Simulation summary

## vanadium metal (V) (P4132, No. 213), spin-restricted
DFT-r2SCAN results
cell volume per atom: 13.7 A^3/atom
experiment: V (Im-3m): volume 13.83 Å³/atom (diffraction)

## Fe4Ge4Nb4Ta (I4/m, No. 87)
DFT-r2SCAN results
remark: the magnetic order is undecided
max. atomic moment: 2.76 μ_B
magnetic polarization J: 0.64 T
magnitude of the spin polarisation of the Fermi-level density of states: 4 %
E(lowest non-FM order) − E(FM): 3 meV per magnetic atom

## Fe4NbSn2Zr (P4/mmm, No. 123), double counting: fixed, bands: r2scan, kelvin: 600
r2SCAN+DMFT at 600 K with a fixed double counting results
magnetic-ion contribution to the states at the poorer edge of the DMFT gap (0 if there is no gap or a wide band sets it): 0.00 %

## C42LiS8TlV4 (P3, No. 143)
DFT-PBEsol results
heat of formation: -0.23 eV per atom